First-principles data

1. BaLaCuTe3 (Cmcm, No. 63): HSE06 calculated least direct gap 1.66 eV
2. Si (elemental silicon) (P42/ncm, No. 138): r2SCAN calculated least direct gap 1.87 eV; vs expt.: Si (phase not stated): smallest direct gap = 3.4 eV (4.2 K, at Γ point)
3. BiSbTe3 (P3m1, No. 156): HSE06 calculated least direct gap 0.79 eV
4. LiCuAl2O4 (P-3m1, No. 164): HSE06 calculated least direct gap 4.15 eV
5. SiO2 (silicon(IV) oxide) (I-43m, No. 217): HSE06 calculated least direct gap 7.67 eV; vs expt.: SiO2 (P42/mnm): optical gap = 8.75 eV (single crystal, 290 K, optical absorption threshold)
6. LuGaF6 (R-3): HSE06 calculated least direct gap 9.08 eV
7. ordered Hg0.5Zn0.5Br2 (I-4, No. 82): HSE06 calculated least direct gap 3.20 eV
8. Sc3TiRh4BiTe3 (P-43m, No. 215): HSE06 calculated least direct gap 1.39 eV, calculated band gap with spin-orbit coupling 1.04 eV
9. triclinic tungstia: HSE06 calculated least direct gap 2.99 eV, calculated band gap with spin-orbit coupling 2.96 eV; vs expt.: band gap = 2.6 eV (δ (triclinic), before transition to ε phase near -40 C)
10. RbK6Mo3O13 (P-1, No. 2): r2SCAN+U calculated least direct gap 2.03 eV
11. K3AuO2 (Ibam): HSE06 calculated least direct gap 3.53 eV, calculated band gap with spin-orbit coupling 3.42 eV
12. BaHgO2 (P6322, No. 182): HSE06 calculated least direct gap 3.89 eV
13. C4N4S3 (Pbcn): HSE06 calculated least direct gap 3.64 eV
14. BaNiO2 (Pnma, No. 62): HSE06 calculated least direct gap 3.17 eV, calculated band gap with spin-orbit coupling 3.11 eV
15. Ag2SiSeS2 (Cmc21): r2SCAN calculated least direct gap 1.72 eV, calculated band gap with spin-orbit coupling 1.47 eV
16. Cu2Ti5O11 (P1): r2SCAN+U calculated least direct gap 1.36 eV
17. SrO (P63/mmc): HSE06 calculated least direct gap 4.95 eV, calculated band gap with spin-orbit coupling 4.93 eV; vs expt.: SrO (Fm-3m): band gap = 5.7 eV; SrO (NaCl type, Fm-3m): smallest direct gap = 5.79 eV (single crystal, 2 K, direct gap at X point)
18. MnSiAs2O6 (P-1): r2SCAN+U calculated least direct gap 3.81 eV, calculated band gap with spin-orbit coupling 3.75 eV
19. SiTeS (P21/c, No. 14): r2SCAN+rVV10 calculated least direct gap 2.23 eV
20. Lu2Sc2O4(OH)2Se (R3m, No. 160): vdW-DF-cx calculated least direct gap 1.39 eV
21. Mg2ZnBeTe4 (I-4, No. 82): HSE06 calculated least direct gap 3.06 eV
22. InGaSeS2 (P-3m1, No. 164): HSE06 calculated least direct gap 1.98 eV
23. NaCu2SbS4 (I-4, No. 82): HSE06+D3 calculated least direct gap 1.40 eV, calculated band gap with spin-orbit coupling 1.39 eV, density 3.98 g/cm³, energy above competing phases 78 meV/atom
24. Tl3BaCd2Cl3F6 (Cmcm, No. 63): HSE06 calculated least direct gap 3.34 eV